Computed values

formula; symmetry; system; method; remark; result; measured
monoclinic InN₆Sc₂Y₃; Cm, No. 8; -; PET-OMat-S (machine-learned potential); -; atomic volume 13.4 Å³/atom; -
rhombohedral C₂MoTaV; R3m, No. 160; +4.5% axial strain along [1-100] at fixed cross-section; PET-OMat-S (machine-learned potential); -; "strain energy E_s 29.23 meV atom⁻¹; stress along the uniaxial loading direction (positive for tension) 17.10 GPa"; -
hexagonal ReS₄W; P-6m2, No. 187; 1.5 GPa; rev-vdW-DF2; -; volumetric strain -3.468 %; -
monoclinic CoNiPt₂Si₄; Pm, No. 6; (001) biaxial strain, ε = +4.5%; DFT-LDA; -; near-Fermi-level density of states (DOS, window half-width ≈ 0.2 eV) 0.338 states/eV per atom; -
wurtzite InAs; P63mc; -; DFT (PBEsol); -; atomic volume 28.2 Å³/atom; InAs (F-43m): volume = 27.79 Å³/atom (diffraction)
hexagonal Al₃Cr₆Ga₂; P6₃mc, No. 186; -; DFT (PBE); -; atomic volume 14.2 Å³/atom; -
monoclinic Al₅GaZr₆; C2/m, No. 12; -; PET-OMAD-S (machine-learned potential); -; "G_VRH 50.90 GPa; Young's modulus E in the Hill approximation 131.1 GPa"; -
α-quartz O₂Si; P3₂21, No. 154; 8 GPa; DFT (PBE); -; theoretical VBM–CBM gap 6.35 eV; O2Si (quartz, P3121) at ambient pressure: band gap = 9.0 eV (approximate)
tetragonal Ni₂O₆Se; P4₂/mnm, No. 136; -; PBE+U; -; formation energy per atom -0.94 eV per atom; -
perovskite MgGeO3; Pnma; -; DFT (PBEsol); doubtful; hole effective mass (harmonic mean over directions) 1.423 m₀; -
tetragonal NNb; I4₁md, No. 109; +2% (100) biaxial strain, out-of-plane dimension fixed; PET-OMat-S (machine-learned potential); -; "strain energy E_s 19.68 meV atom⁻¹; mean biaxial stress (tension positive) 13.58 GPa"; -
BaSrHf2O6; P4/mmm; +2% biaxial strain in the (100) plane, other dimensions held; DFT (PBEsol); doubtful; hole effective mass (harmonic mean over directions) 1.224 m₀; -
monoclinic GeN₄Si₂; Cc, No. 9; (001) biaxial strain, ε = -2.25%; GFN1-xTB (tight binding); -; theoretical minimum vertical band gap 3.941 eV; -
rhombohedral Mg₃O₇Zn₄; R3m, No. 160; -; PBE+D3; doubtful: it includes the strain energy of another functional's geometry; formation energy per atom -1.91 eV per atom; -
Fe2PtNi9; P4/mmm; -2% uniaxial strain along [100]; EAM (force field); -; "strain energy E_s 1.396 meV atom⁻¹; stress along the uniaxial loading direction (positive for tension) -1.890 GPa"; -
monoclinic IrMoNi₂Si₄; Pm, No. 6; -; PET-OMat-S (machine-learned potential); -; compression modulus 175 GPa; -
hexagonal AgAl₂Cu; P-6m2, No. 187; (0001) biaxial strain, ε = -1%; DFT (PBEsol); -; lattice strain perpendicular to the (0001) planes 0.586 %; -
fluorite-type Ga₂Pt; -; -; DFT (PBEsol); -; min. optical phonon freq. at Γ (imag. as negative) 166.3 cm^-1; -
NbSe2; -; sheet, +2% uniaxial strain along a shortest lattice vector; DFT (PBEsol); -; E_vac − E_F 5.60 eV; -
monoclinic Cr₃Se₄; -; uniaxial strain ε = -2% along [010]; DFT (PBE); -; "near-Fermi-level density of states (DOS, window half-width ≈ 0.2 eV) 0.328 states/eV per atom; near-E_F spin polarization 67.88 %; max. atomic spin moment m_s 3.357 Bohr magnetons; strain energy E_s 2.379 meV atom⁻¹; stress along the uniaxial loading direction (positive for tension) -1.863 GPa"; unstrained Cr3Se4 (C2/m): ordered moment = 3 μB (for Cr, 4.2 K, Cr II site)
CaAgO2; Cmme; +2.4% uniaxial strain along [001], other dimensions held; DFT (PBEsol); -; "mean distance to the closest neighbouring atom 2.193 Å; shortest Ag–X distance (X in the first shell) 2.096 Å; distance from Ag to its farthest first-shell neighbor 2.261 Å"; -
Ru2Co2PtAl5; P4mm; +1.2% uniaxial strain along [001]; MACE-MPA-0 (machine-learned potential); -; "strain energy E_s 1.287 meV atom⁻¹; stress along the uniaxial loading direction (positive for tension) 2.575 GPa"; -
SrAl2SnO6; I-42m; -; SevenNet-l3i5 (machine-learned potential); -; atomic volume 10.6 Å³/atom; -
trigonal Bi₄GeTe₇; P-3m1, No. 164; -; DFT (PBE); -; CBM effective mass 0.11 m₀; electron mass = 0.27 m_e (298 K, conductivity mass, strongly degenerate n-type, plasma-edge reflectivity)